According to LDA, beta-silicon carbide has an arithmetic mean of the Voigt and Reuss shear moduli of 192.3 GPa, a Hill Young's modulus E$_{H}$ of 451.7 GPa, a C$_{11}$ of 403.8 GPa, a C$_{12}$ of 144.9 GPa, a C$_{44}$ of 250.8 GPa and a Poisson's ratio (Hill) of 0.174. Experiment gives it a shear modulus of 191 GPa (β), a Young's modulus of 460 GPa (β, single crystal, nanoindentation), a C11 of 390 GPa (cubic), a C12 of 142 GPa (zinc blende (3C, beta), quoted earlier experiment), a C44 of 236 GPa and a Poisson's ratio of 0.16 (β, cubic, polycrystal, chemical vapor deposited). According to PBE, fluorite-type CoSi2 in Fm-3m has a near-Fermi-level density of states (DOS, window half-width ≈ 0.4 eV) of 0.351 states/eV per atom.